First-principles data

Task: estimate the rVV10 result for AgHS (Aem2).
Answer: calculated Eg 1.66 eV

Q: What does PBEsol+SOC give for LiLuRuH6 (F-43m)?
A: The average electron effective mass is 0.64 m0.

Task: estimate the vdW-DF3-opt2 result for cubic platinum indium carbide Pt3InC (Pm-3m, No. 221).
Answer: mean atomic volume 15.1 A^3/atom

Task: estimate the GAM result for rhombohedral BeS3TeZn3 (R3m, No. 160).
Answer: mean atomic volume 21.5 A^3/atom

Q: What does DFT-r2SCAN give for tetragonal BiNOSr4 (I4mm, No. 107)?
A: The directionally averaged hole effective mass (harmonic mean) is 0.375 m0.

Task: estimate the MACE-MPA-0 (machine-learned potential) result for tetragonal Ba2F2Nb2OSe2 (I4/mmm, No. 139) (remark: without LO-TO splitting).
Answer: highest optical phonon frequency at Γ 468 cm⁻¹

Q: What does DFT-r2SCAN give for triclinic Br2I4InNaSr2 (P1, No. 1)?
A: The mean atomic volume is 42.4 A^3/atom.

Q: What does DFT-PBEsol give for tetragonal intermetallic Zr2InSn (P4/mmm, No. 123) (remark: without LO-TO splitting)?
A: The highest optical phonon frequency at Γ is 202 cm⁻¹.

Task: estimate the r2SCAN+SOC result for tetragonal intermetallic ZrZnGa2 (P4/mmm, No. 123).
Answer: mean atomic volume 16.5 A^3/atom

Q: What does DFT-r2SCAN give for hexagonal calcium gold phosphide CaAuP (P63/mmc, No. 194)?
A: The lattice constant a is 4.261 Å, the length of lattice vector c is 7.949 Å, the density is 7.123 g/cc and the mean distance to the closest neighbouring atom is 2.694 Å.
As measured, it has a = 4.245, c = 7.87 Å (diffraction).

Task: estimate the DFT-HSE06 result for cubic intermetallic PdMgSn (F-43m, No. 216).
Answer: elastic stiffness constant C44 28.25 GPa, Poisson's ratio (Voigt–Reuss–Hill average) 0.348, longitudinal sound speed in the polycrystalline material 4.292 km/s, transverse wave speed cT in a polycrystalline solid 2.073 km/s and Debye temperature from elastic constants 252.0 K

Task: estimate the DFT-PBEsol result for monoclinic BiO2 (bismuth tetroxide) (C2/c, No. 15) (-2.4% uniaxial strain parallel to [100]).
Answer: mean atomic volume 14.0 A^3/atom
When unstrained BiO2 (C2/c) is measured, the volume is 13.98 Å³/atom (diffraction).

Task: estimate the RPA@r2SCAN result for Mo2Rh (I4/mmm).
Answer: formation energy -0.04 eV/atom

Task: estimate the DFT-PBEsol result for tetragonal calcium titanium oxide Ca2TiO4 (I4/mmm, No. 139).
Answer: calculated Eg 1.88 eV

Q: What does HSEsol+SOC give for MnP-type iridium monosilicide?
A: The calculated Eg is 0.00 eV.

Q: What does r2SCAN+D3(BJ)-ATM give for Mg2SiO4 (I-42d)?
A: The average high-frequency dielectric constant is 2.671, the zero-frequency electronic refractive index (directional average) is 1.634 and the birefringence Δn (ne − no) is -0.013.
Experimentally, Mg2SiO4 (forsterite) has a refractive index of 1.65 (approximate mean index). Experimentally, Mg2SiO4 (forsterite, Pnma) has a size of the birefringence of 0.035 (at 589 nm, gamma minus alpha).

Task: estimate the PET-OMat-S (machine-learned potential) result for monoclinic Br5Cs2ITh (Cm, No. 8).
Answer: mean atomic volume 44.3 A^3/atom

Task: estimate the DFT-r2SCAN result for tetragonal intermetallic Ca4AuCu (I422, No. 97) ((001) in-plane biaxial strain of +1%).
Answer: relative change in the (001) interplanar spacing -0.736 %

Q: What does DFT-PBEsol give for monoclinic intermetallic VCu4 (C2/m, No. 12) (remark: not the ground state)?
A: The formation energy is 0.13 eV/atom.

Q: What does r2SCAN+SOC give for orthorhombic intermetallic SrCaPt2Ga (Imm2, No. 44) (-1.5% biaxial strain parallel to (010), zero out-of-plane strain)?
A: The density of states within about 0.2 eV of the Fermi energy is 0.351 states/eV per atom.

Q: What does DFT-PBEsol give for triclinic ordered BaAs0.5P3.5 (P1, No. 1) (remark: doubtful)?
A: The average high-frequency dielectric constant is 12.52 and the zero-frequency electronic refractive index (directional average) is 3.538.

Task: estimate the DFT-HSE06 result for tetragonal intermetallic Mn2NiAl3 (P4/mmm, No. 123) (remark: doubtful; without LO-TO splitting).
Answer: highest optical phonon frequency at Γ 312 cm⁻¹

Q: What does DD-r2SCANH give for rhombohedral HfS2 (hafnium disulphide) (R-3m, No. 166) (at p = 1 GPa)?
A: The calculated Eg^dir is 3.031 eV.

Task: estimate the LC-ωPBE result for HfSn2GeO8 (Cmm2).
Answer: calculated Eg^dir 9.348 eV